Calculated properties

DFT-PBEsol predicts that ordered EuS0.5Te0.5 (P4/mmm, tetragonal) (uniaxially strained by -1% along [001]) has a theoretical energy gap of 0.00 eV.
DFT-PBE gives NbAl5 (P6322) (+1.6% uniaxial strain along [0001]) (remark: without LO-TO splitting) a maximum zone-center phonon frequency (no LO-TO splitting) of 341 cm⁻¹.
DFT-PBE gives CuZn (R-3m, rhombohedral) (+1.5% equibiaxial strain in (0001)) (remark: doubtful) an energy difference ΔE with respect to the unstrained lattice of 4.181 meV/atom.
HSE06@PBE predicts that alpha-trisilicon tetranitride (+1% equibiaxial strain in (0001)) has a theoretical energy gap of 5.93 eV. In the lab, unstrained Si3N4 (P31c) shows an optical gap of 5.6 eV (powder, diffuse reflectance edge).
DFT-PBE predicts that HfZr2TiO8 (I-4, tetragonal) (+3% [001] uniaxial strain, lateral dimensions fixed) has a CBM effective mass of 2.86 m_0.
DFT-PBE gives a two-dimensional crystal of Pt3CuSe4 (remark: doubtful) an E_vac − E_F of 5.40 eV.
DFT-PBE gives SnGeSi14 (P-4m2) a mean atomic volume of 21.4 Å³/atom.
DFT-r2SCAN predicts that olivine-type CaMnSiO4 has a magnetic moment per atom of 0.00 μB/atom.
PBEsol0 gives PbCdSeTe (R3m, rhombohedral) (uniaxially strained by +0.8% along [0001]) a theoretical energy gap of 1.08 eV.
GFN1-xTB (tight binding) gives ordered Si0.5Ge0.5 (P6_3/mmc, hexagonal) a D(E) averaged from about 0.2 eV below to about 0.2 eV above E_F of 0.493 states/eV per atom, an average Fermi velocity of 6.287 10⁵ m/s, a shear modulus (VRH average) of 34.33 GPa, an aggregate Young's modulus Y (VRH) of 92.80 GPa and a total energy with respect to the R-3m structure of 386.9 meV/atom.
GFN1-xTB (tight binding) gives CuPt-ordered Ga0.5Al0.5As (+3% [1-100] uniaxial strain, lateral dimensions fixed) (remark: without LO-TO splitting) a maximum zone-center phonon frequency (no LO-TO splitting) of 311 cm⁻¹.
DFT-r2SCAN gives CoNi4Si10 (I4/m) (+3% shear strain between [001] and [100]) a D(E) averaged from about 0.4 eV below to about 0.4 eV above E_F of 0.201 states/eV per atom, an energy difference ΔE with respect to the unstrained lattice of 4.273 meV/atom and a tangential stress of 3.638 GPa.